Computed values

With r²SCAN, we obtain for InSbTeSe₂ (R3m) a volumetric mass density of 5.98 g cm⁻³, an E_compound − E_competing phases of 14 meV atom⁻¹ and a cohesive energy of the solid of 2.88 eV atom⁻¹.
Calculations on Ta₃Ga₂InN₈ (R-3m) with r²SCANh yield a net magnetic moment μ of 0.0 μ_B/atom.
With HSE06, we obtain for CoGa2S4 (I-4) an E_f of -0.8 eV atom⁻¹.
With PBEsol, quasi-harmonic to first order, we obtain for 9R-Si a PBEsol linear thermal expansion coefficient along the c axis at 300 K of 2.5 10⁻⁶/K. In the lab, Si (diamond cubic, Fd-3m) shows a linear thermal expansion coefficient of 2.5 10⁻⁶/K (298 K).
Calculations on BiSbS3 (R3m) with r²SCAN yield a net magnetic moment μ of 0.0 μ_B/atom.
With r²SCAN, we obtain for a SnZnCs₂(110) slab (Cmcm) a surface energy per unit area of 0.2 J/m2.
Calculations on Ta₂MnO₆ (P4₂/mnm) with PBEsol+U yield a high-frequency dielectric constant ε_∞ of 5.71, a frequency of the softest optical mode at the Brillouin-zone center of 41 cm⁻¹, a maximum phonon frequency ω_max at Γ (with NAC) of 869 cm⁻¹, a birefringence Δn at zero frequency of 0.43 and a lowest polar transverse optical phonon frequency ω_TO of 105 cm⁻¹.
Calculations on HfZrRu2 (Fm-3m) (spin-orbit: if heavy) with the bands' velocities (r²SCAN, with PBEsol's spin-orbit correction) yield a plasma energy ħω_p (r2SCAN) of 4.09 eV.
Calculations on CS₂ (I-42d) with r²SCAN with the gap of HSE06, with independent particles yield a film k at 532 nm of 0.00 and a Re(ñ) of the film at 532 nm of 2.78.
Calculations on V₄Nb₅O₁₂ (Pm) with r²SCAN+U yield a cell volume per atom of 11 Å³ per atom.
Calculations on BeGeN₂ (P-4m2) (temperature: 300) with r²SCAN+rVV10 yield a lattice contribution to the c-axis thermal conductivity at 300 K from Boltzmann transport theory at the r2SCAN level of 71.84 W/m-K.
Calculations on a ScAuS₂(011) slab (Pnma) with r²SCAN yield a surface energy per unit area of 0.5 J/m2.
With r²SCAN, we obtain for ScLaO₃ (I4/mcm) a theoretical E_gap of 3.8 eV. Experimentally, ScLaO3 (Pnma) has a band gap of 6.0 eV (onset of optical conductivity).
With r²SCAN, we obtain for Tc₂MoSi (Ama2) a theoretical E_gap of 0.0 eV.
With HSE06+D3, we obtain for InS (P-3m1) a theoretical E_g (direct) of 1.48 eV and a volumetric mass density of 4.83 g cm⁻³. In the lab, InS (orthorhombic, Pnnm) shows a smallest direct gap of 2.58 eV (single crystal, 10 K, optical absorption) and a density of 5.2 g/cm³ (298 K).
Calculations on GaKAs₄ (Pnma) (temperature: 900, bands: hse06, carriers: holes, doping: 19) with strained cells' stresses (r²SCAN) yield a P-wave modulus M as provided to AMSET of 65 GPa.